Computed values

HFeSe2 in Pnnm, +3% biaxial strain in the (100) plane / MACE-MPA-0 (machine-learned potential) / V/N 15.0 Å³ per atom
ordered AlP0.4As0.6 in No. 160 / DFT (PBE) / V/N 22.4 Å³ per atom
ordered AlP0.8As0.2 in No. 119 / DFT (PBE) (remark: without LO-TO splitting) / maximum zone-center phonon frequency (no LO-TO splitting) 460 cm^-1
Pt3AlPb2I2 in No. 44 / rev-vdW-DF2 / calculated density 10.09 g/cc / average distance from each atom to its closest neighbor 2.776 angstrom / lattice parameter a 3.981 angstrom / b-axis length 4.526 angstrom / lattice constant c 23.40 angstrom / average distance from the Pt site to its first coordination shell 2.861 angstrom
C in Fd-3m / GW (G0W0 from PBE) / calculated energy gap 5.46 eV [lab value: band gap 5.5 eV (diamond, bulk)]
RbInH4 in No. 119 / DFT (PBEsol) / G_VRH 1.99 GPa / polycrystalline Young's modulus (Hill) 5.60 GPa / elastic modulus C11 14.78 GPa / elastic modulus C12 13.14 GPa / elastic modulus C13 4.94 GPa
antiperovskite MgCCo3 in No. 221 / MACE-MPA-0 (machine-learned potential) / heat of formation -0.07 eV atom⁻¹
Ga7AlN3As5 in No. 8 / MACE-MPA-0 (machine-learned potential) / V/N 18.7 Å³ per atom
Ni3Cu3Sn2 in No. 166 / DFT-LDA / average DOS within approximately ±0.2 eV of the Fermi level 0.438 states/eV per atom
WSiC2 in No. 6, +1% [010] uniaxial strain / PW91 / average DOS within approximately ±0.4 eV of the Fermi level 0.355 states/eV per atom
ScTaO4 (scandium tantalate) in No. 115 / GW (G0W0 from PBE) / calculated smallest valence-to-conduction band gap at the same k-point 4.355 eV
NbP (niobium phosphide) in No. 187, ε_biax = +1.5% in the (0001) plane / SCAN / average DOS within approximately ±0.2 eV of the Fermi level 0.249 states/eV per atom / average Fermi velocity 3.426 10⁵ m/s / E_strain 6.045 meV per atom / average in-plane normal stress (+ tensile, − compressive) 4.175 GPa
ordered Ta0.5Nb0.5N in No. 156 / DFT (PBE) / heat of formation -0.76 eV atom⁻¹
InGa4AlAs6 in P3m1 / MACE-MPA-0 (machine-learned potential) / heat of formation -0.34 eV atom⁻¹
In4S3Se3 in P2/m / PW91 (remark: doubtful: it includes the strain energy of another functional's geometry) / heat of formation -0.49 eV atom⁻¹
wurtzite InSb in P63mc, at 3 GPa / DFT (r2SCAN) / V/N 33.2 Å³ per atom [lab value: InSb (F-43m) at ambient pressure: volume 33.85 Å³/atom (diffraction)]
FePb2TaO6 in No. 12 / DFT (r2SCAN) / largest on-site spin moment 4.140 μB [lab value: FePb2TaO6 (alloy, R3m): ordered moment 3.08 μB (for Fe, 10 K, neutron powder diffraction)]
In4Ga2P3As3 in No. 8 / HSE06+D3(BJ) / calculated energy gap 1.03 eV
TaRuRhAl in No. 99 / DFT (PBEsol) (remark: without LO-TO splitting) / maximum zone-center phonon frequency (no LO-TO splitting) 340 cm^-1
Si (silicon) in No. 206, P = 1.5 GPa / EDIP (force field) / lowest Γ-point phonon frequency excluding acoustic modes (imaginary reported as negative) 92.56 cm^-1
Ni2AuSn in No. 221 / DFT (PBE) / calculated density 11.98 g/cc / average distance from each atom to its closest neighbor 2.652 angstrom / lattice parameter a 6.215 angstrom
Na2Ni2CS in No. 99 / DFT-LDA / heat of formation -0.09 eV atom⁻¹
SnZnSi2O6 in No. 15 / HSE06@PBE / calculated energy gap 4.23 eV
perovskite magnesium metagermanate in No. 62, -3% [001] uniaxial strain / PBE+D3 / average electron effective mass 0.36 m_e
Ga2NI in No. 187 / rVV10 / V/N 22.6 Å³ per atom
ordered Zr0.5Ti0.5Si in No. 26 / vdW-DF-cx (remark: doubtful: it includes the strain energy of another functional's geometry) / heat of formation -0.86 eV atom⁻¹
ordered In0.5Ga1.5O3 in No. 146, ε_biax = +1.5% in the (0001) plane / DFT-LDA / E_strain 5.915 meV per atom / average in-plane normal stress (+ tensile, − compressive) 6.422 GPa
ordered Mg0.25Zn0.75O in No. 9, ε_biax = -3% in the (001) plane / GLLB-SC / average electron effective mass 0.30 m_e
HgBe4Te5 in No. 119 / SevenNet-l3i5 (machine-learned potential) / lowest Γ-point phonon frequency excluding acoustic modes (imaginary reported as negative) 27.02 cm^-1
Fe4Co3Ni in No. 123 / DFT (PBEsol) / net magnetic moment μ 2.14 μB/atom
NbW3S3Se5 in Cm, -1.5% uniaxial strain along [001], other dimensions held / PBE+D3(BJ) (remark: doubtful) / average DOS within approximately ±0.4 eV of the Fermi level 0.271 states/eV per atom
ordered CdSe0.5Te0.5 in No. 156 / bond-order (force field) / V/N 30.7 Å³ per atom